First-principles data

compound, symmetry, case, measured, theory, remark, result
MgCu5, Cmmm, using the MgNi5 cell parameters, -, PBEsol, -, lowest zone-centre optic mode frequency (negative when imaginary) 173.9 cm⁻¹
Tl2HgSiSe4, I-42m, at 1 GPa, -, HSE06, -, V/N 27 A^3/atom
Sr3As2, P-3m1, using the Ca3As2 cell parameters, -, M08-HX, -, calculated lowest direct bandgap 3.567 eV
Ag2CuAl3, P3m1, -, -, HSE06, -, formation energy -0.1 eV per atom
BeAg2SnS4, I-4, -, -, PET-OMat-S (machine-learned potential), without LO-TO splitting, top zone-centre optical mode 492 cm⁻¹
SrAgPdSi2, I-4m2, -, -, HSE06, -, density of states within about 0.2 eV of the Fermi energy 0.326 states/eV per atom; G_VRH 44.76 GPa; VRH Young's modulus 115.2 GPa; elastic stiffness c11 148.7 GPa; elastic stiffness c12 37.12 GPa; elastic stiffness c13 73.92 GPa
CuS, P6_3mc, "biaxial ε∥ = -2.4%, (0001) plane", "unstrained CuS (P63/mmc): volume 16.82 Å³/atom (55 K, diffraction)", r2SCAN, -, V/N 17 A^3/atom
Bi4Se2S, R-3m, at 1.5 GPa, -, LDA, -, lowest zone-centre optic mode frequency (negative when imaginary) 33.53 cm⁻¹
Cu2ZnHfSe4, I-4, -, -, LDA, -, harmonic mean of the directional hole effective masses 0.608 m_0
CuInSiS4, I-4, "biaxial ε∥ = -0.5%, (001) plane", -, r2SCAN, -, energy difference ΔE with respect to the unstrained lattice 0.150 meV per atom; average of the two in-plane principal stresses (tension taken as positive) -0.228 GPa
Ba2SrMg6N6, P-31m, -, -, r2SCAN, -, direction-averaged lattice contribution to the thermal conductivity at room temperature 4.514 W/(m·K); lattice thermal conductivity perpendicular to the c axis at room temperature 5.231 W/(m·K); c-axis lattice thermal conductivity at room temperature 3.079 W/(m·K); isotropic average of the lattice thermal conductivity tensor at room temperature in the absence of isotopic disorder 4.563 W/(m·K)
K4OBrI, I4mm, -, -, SevenNet-l3i5 (machine-learned potential), without LO-TO splitting, top zone-centre optical mode 257 cm⁻¹
CoIn, Pm-3m, -, -, RPA@PBEsol, doubtful: it includes the strain energy of another functional's geometry, formation energy 0.1 eV per atom
LiPd2H, Fd-3m, -, -, optB88-vdW, -, lowest zone-centre optic mode frequency (negative when imaginary) -82.50 cm⁻¹
Al3PAsSb, C222_1, at 3 GPa, -, BEEF-vdW, -, V/N 24 A^3/atom
Sr2Fe2OS2Cl2, I4/mmm, -, -, r2SCAN+rVV10, -, formation energy -1.8 eV per atom